CaCu5-type YCu5 by DFT-PBE -> density of states within about 0.2 eV of the Fermi energy 0.558 states/eV per atom
Ti2HfC2N (I4mm, no. 107) by DFT-PBEsol -> density of states within about 0.2 eV of the Fermi energy 0.261 states/eV per atom, G_Hill 199.6 GPa, isotropic Young's modulus in the Voigt–Reuss–Hill (VRH) scheme 478.3 GPa, elastic modulus C11 510.9 GPa, elastic modulus C12 152.7 GPa, elastic modulus C13 114.6 GPa
VZn3 (Pm-3m, no. 221), under 4 GPa by DFT-PBEsol -> bulk modulus 154 GPa
Al3NP2 (P3m1, no. 156) by SCAN -> directionally averaged hole effective mass (harmonic mean) 0.387 m_0
CsCl-type CaCd by DFT-PBEsol -> e-ph coupling constant 0.329, electron mean free path (EMFP) at 300 K 10.05 nm
Si2GeSn (Fmm2, no. 42), -1.5% [010] uniaxial strain, lateral dimensions fixed by TPSS -> theoretical VBM–CBM gap 0.00 eV
TiGe3 (I4/mmm) by DFT-r2SCAN -> density of states within about 0.2 eV of the Fermi energy 0.567 states/eV per atom, avg. Fermi velocity vF 5.410 10⁵ m/s
bcc Cr by DFT-PBEsol (remark: doubtful) -> theoretical VBM–CBM gap 0.00 eV; vs observed: band gap 0 eV (a metal, no gap)
alpha-W by PET-MAD-S 1.6 (machine-learned potential) -> volume per atom 15.9 Å^3/atom; vs observed: volume 15.85 Å³/atom (298 K, diffraction)
fluorite CdF2 (Fm-3m) by DFT (LDA) -> directionally averaged hole effective mass (harmonic mean) 2.739 m_0
ilmenite-type MgSnO3 (R-3) by PET-OMAD-S (machine-learned potential) -> G_Hill 76.17 GPa, isotropic Young's modulus in the Voigt–Reuss–Hill (VRH) scheme 195.1 GPa, elastic modulus C11 282.6 GPa, elastic modulus C12 122.3 GPa, elastic modulus C13 83.01 GPa, elastic modulus C33 215.4 GPa
InAlSb2 (P3m1) by DFT-PBEsol -> ρ 5.023 g/cm³, average nearest-neighbor distance ⟨dNN⟩ 2.710 Å, unit-cell parameter a 4.470 Å, cell length c 7.361 Å, avg. NN distance at the Sb site (4 neighbors) 2.746 Å
GaScN2 (P3m1, no. 156) by DFT-PBEsol -> minimum optical phonon frequency ω_min at the Γ point (imaginary modes negative) 145.8 cm^-1, average lattice thermal conductivity at 300 K 48.90 W/m·K, phonon thermal conductivity κph in the plane normal to c at 300 K 54.09 W/m·K, lattice thermal conductivity in the c direction at 300 K 38.50 W/m·K, isotopically pure lattice thermal conductivity κ_pure at 300 K, averaged over x, y and z 50.41 W/m·K
AgAlTe2 (I-42d, no. 122) by DFT-PBEsol -> G_Hill 17.59 GPa, isotropic Young's modulus in the Voigt–Reuss–Hill (VRH) scheme 47.25 GPa, elastic modulus C11 66.20 GPa, elastic modulus C12 42.25 GPa, elastic modulus C13 42.94 GPa
BaSrCl4 (P4/mmm, no. 123) by PET-OMAD-S (machine-learned potential) -> transverse wave speed cT in a polycrystalline solid 1.848 km/s, Debye temperature ΘD from the average sound velocity 200.1 K
diamond (C), under 9 GPa by DFT-PBE -> Voigt-Reuss-Hill Poisson ratio ν_VRH 0.083, polycrystalline longitudinal sound velocity 18.20 km/s, transverse wave speed cT in a polycrystalline solid 12.28 km/s, Debye temperature ΘD from the average sound velocity 2250 K; vs observed: C (diamond, Fd-3m) at ambient pressure: Poisson's ratio 0.07 (indenter), longitudinal speed of sound 18.5 km/s (natural diamond), transverse speed of sound 12.3 km/s (derived from measured elastic constants), Debye temperature 2230 K (low-temperature value)
cubic SrF2 (Fm-3m) by PBEsol+D3(BJ) -> electron effective mass 0.51 m_0
antifluorite Na2Te, -2% [001] uniaxial strain by HSE06@PBE -> theoretical VBM–CBM gap 2.81 eV
TiMo5Pt2 (P-4m2) by DFT-PBEsol -> enthalpy of formation -0.25 eV per atom
Be2ZnCu3 (P-3m1, no. 164) by PET-OMAD-S (machine-learned potential) -> G_Hill 53.90 GPa, isotropic Young's modulus in the Voigt–Reuss–Hill (VRH) scheme 142.7 GPa, maximum phonon frequency at Γ (simulation cell) 405.8 cm^-1, BeCu–ZnCu mixing energy (Pm-3m endmembers as reference) 46.76 meV/atom, Voigt-Reuss-Hill Poisson ratio ν_VRH 0.323, polycrystalline longitudinal sound velocity 5.353 km/s
BN (Fmm2) by DFT (LDA) -> volume per atom 8.7 Å^3/atom; vs observed: BN (F-43m): volume 5.91 Å³/atom (diffraction)
silver subfluoride (Ag2F) (P-3m1, no. 164) by DFT-PBEsol -> density of states within about 0.2 eV of the Fermi energy 0.124 states/eV per atom, Drude ħω_p (rms average over x, y and z) 4.706 eV, ωp (basal plane) 5.457 eV, unscreened plasma frequency along c 2.623 eV, orientationally averaged ρλ figure of merit 22.72 10⁻¹⁶ Ω m², product of resistivity and electron mean free path in the ab plane 16.98 10⁻¹⁶ Ω m²
InAl2N3 (P3m1) by LDA (VWN) (remark: doubtful) -> directionally averaged hole effective mass (harmonic mean) 0.558 m_0
B2 RhAl (Pm-3m, no. 221) by DFT-PBE -> density of states within about 0.4 eV of the Fermi energy 0.300 states/eV per atom
Ti2Cd (I4/mmm, no. 139) by DFT-r2SCAN -> density of states within about 0.2 eV of the Fermi energy 0.561 states/eV per atom, Drude ħω_p (rms average over x, y and z) 3.273 eV, ωp (basal plane) 3.405 eV, unscreened plasma frequency along c 2.993 eV, orientationally averaged ρλ figure of merit 19.56 10⁻¹⁶ Ω m², product of resistivity and electron mean free path in the ab plane 16.45 10⁻¹⁶ Ω m²
pyrite-type OsS2 (Pa-3) by DFT-PBEsol (remark: without LO-TO splitting) -> top zone-centre optical mode 467 cm^-1
CsAu (Pm-3m, no. 221), ε_biax = +1% in the (001) plane by PBEsol+D3(BJ) -> strain energy 0.407 meV/atom, average in-plane stress (tensile positive) 0.209 GPa
TiNbC (P3m1, no. 156) by DFT-PBEsol -> product of resistivity and electron mean free path in the ab plane 8.085 10⁻¹⁶ Ω m², c-axis resistivity scaling figure of merit (ρ0λ) 9.651 10⁻¹⁶ Ω m²
NaTl-type LiZn (Fd-3m) by optB86b-vdW -> elastic modulus C44 47.60 GPa, Voigt-Reuss-Hill Poisson ratio ν_VRH 0.246, polycrystalline longitudinal sound velocity 4.379 km/s, transverse wave speed cT in a polycrystalline solid 2.541 km/s, Debye temperature ΘD from the average sound velocity 345.2 K
ScAu2In (Fm-3m, no. 225) by DFT-PBEsol -> bulk modulus 121 GPa
BAl2P3 (P3m1) by HSE06@PBE -> theoretical smallest direct gap 2.109 eV
MgZn2O3 (I4/mmm, no. 139) by SevenNet-l3i5 (machine-learned potential) -> volume per atom 10.0 Å^3/atom